| Compound | Space group | Case | Theory | Remark | Result | experimental value |
|---|---|---|---|---|---|---|
| cubic CsInBr<sub>3</sub>(110) surface | Fm-3m | 8.0 Å thick film | HISS | - | computed minimum vertical band gap 3.224 eV | - |
| Fe10Si | - | (100) film, about 10 Å thick, with Ru for the outermost Fe | BLYP | - | work function 4.02 eV | - |
| orthorhombic Sr<sub>2</sub>MnPt<sub>7</sub>P<sub>3</sub> | F222 | - | r2SCAN meta-GGA | - | unit-cell parameter a 5.783 Å; b 5.801 Å; lattice constant c 27.05 Å | - |
| monoclinic Cd<sub>2</sub>Mn<sub>3</sub>O<sub>8</sub>(110) surface | C2/m | 10.0 Å thick film | GGA-PBEsol | not the ground state | ionization energy 5.31 eV | - |
| trigonal NbSnS<sub>3</sub>Se | P3m1 | Bi<sub>Sn</sub> center (next to 6 S), substitution level 1/6 | BEEF-vdW | doubtful: it includes the strain energy of another functional's geometry | substitutional energy 1.37 eV | - |
| tetragonal Ca<sub>2</sub>LaCu | P4mm | Ag<sub>Cu</sub> center, substitution level 1/8 | r2SCAN meta-GGA | - | unit-cell parameter a 3.669 Å; lattice constant c 9.690 Å; average nearest-neighbor distance at the 8-coordinate dopant site 3.190 Å; ΔV<sub>atom</sub>/V<sub>atom</sub> 0.719 % | - |
| trigonal In<sub>2</sub>GaAl<sub>3</sub>P<sub>6</sub> | P3m1 | Si<sub>In</sub> center (site 1 of 2), substitution level 1/6 | MACE-MPA-0+D3(BJ) (machine-learned potential) | - | substitutional energy -0.01 eV | - |
| FePd4Co3Pt | Cm | - | HSE06 hybrid DFT | - | near-Fermi-level density of states (DOS, window half-width ≈ 0.4 eV) 0.362 states/eV per atom; DOS spin polarization near E<sub>F</sub> -47.21 %; largest local magnetic moment (spin contribution) 3.623 Bohr magnetons | - |
| tetragonal Sc<sub>6</sub>InN<sub>7</sub> | I4/mmm | C<sub>N</sub> center (site 3 of 4), 14.3% C doping | CAM-B3LYP | doubtful: the moment doesn't fit the electron count, so bands are partly filled on this k-mesh | computed energy gap between occupied and unoccupied states 0.000 eV; net spin magnetic moment per cell 0.750 Bohr magnetons; largest local magnetic moment (spin contribution) 0.222 Bohr magnetons | - |
| monoclinic MoAl<sub>5</sub> | C2/c | Si<sub>Mo</sub> center, substitution level 1/6 | r²SCAN-L | - | near-Fermi-level density of states (DOS, window half-width ≈ 0.4 eV) 0.352 states/eV per atom | - |
| tetragonal MnAl (manganese aluminum) | P4/mmm | Sb<sub>Al</sub> center, substitution level 1/16 | GGA-PBEsol | - | substitutional energy 1.19 eV | - |
| trigonal Ti<sub>2</sub>N (dititanium nitride) | P-31m | - | GGA-PBEsol | - | formation enthalpy -1.41 eV/atom | Ti2N (P42/mnm): formation enthalpy = -397.4 kJ/mol (handbook value quoted as experimental) |
| rhombohedral ordered Ta<sub>1.5</sub>Nb<sub>1.5</sub>Pt | R32 | - | OFR2 | - | near-Fermi-level density of states (DOS, window half-width ≈ 0.4 eV) 1.019 states/eV per atom | - |
| trigonal Ta<sub>3</sub>TiC<sub>2</sub>Sn<sub>2</sub> | P3m1 | N<sub>i</sub><sup>0</sup> center, 32-atom host supercell, chemical potentials taken from the elemental phases | r2SCAN meta-GGA | - | defect formation energy 1.28 eV | - |
| rhombohedral ordered Ga<sub>0.25</sub>Al<sub>0.75</sub>P<sub>0.25</sub>Sb<sub>0.75</sub> | R3m | Vac<sub>Al</sub><sup>0</sup> center (site 2 of 3), supercell of 32 atoms | optB88-vdW | - | near-Fermi-level density of states (DOS, window half-width ≈ 0.4 eV) 0.253 states/eV per atom | - |
| MgYSn2 | I4/mmm | (100) surface, 4.5 Å film | SCAN+rVV10 | doubtful: it includes the strain energy of another functional's geometry | surface energy σ 0.87 J/m^2 | - |